At the GGA-PBE level, hexagonal Dy1 Ir1 Sb1 (#189) shows a volume of 21 Å³ per atom.
According to r2SCAN meta-GGA, trigonal Al1 Fe3 Ir4 (#164) has a volume of 13 Å³ per atom.
At the GGA-PBE level, Ta8V2O7 (I4/mmm) shows a volume of 13 Å³ per atom.
At the r2SCAN meta-GGA level, orthorhombic Be1 O5 Sr1 Y2 (#46) shows a volume of 13 Å³ per atom.
When B2O3 (P3121) is measured, the volume is 9.05 Å³/atom (diffraction). According to r2SCAN meta-GGA, monoclinic boric oxide (B2O3) (#5) has a volume of 24 Å³ per atom.
At the r²SCAN+rVV10 level, orthorhombic potassium tetrabromoaluminate (KAlBr4) (#52) shows a volume of 32 Å³ per atom.
At the r²SCANh level, Ag2SiS3 (Cmc21) shows a volume of 21 Å³ per atom.
According to r²SCAN+rVV10, monoclinic Ag2 Cl6 Ni1 (#12) has a volume of 22 Å³ per atom.
When CuCl (P63mc) is measured, the volume is 21.25 Å³/atom (diffraction). According to r2SCAN meta-GGA, monoclinic cuprous chloride (CuCl) (#4) (spin polarisation off) has a volume of 33 Å³ per atom.
At the HSEsol level, tetragonal Be1 Mg1 Te2 (#122) shows a volume of 27 Å³ per atom.
According to r2SCAN meta-GGA, Sr2FeTcO6 (C2/m) has a volume of 12 Å³ per atom.
At the r2SCAN meta-GGA level, Mn2Ni2GeTe (P-4m2) shows a volume of 16 Å³ per atom.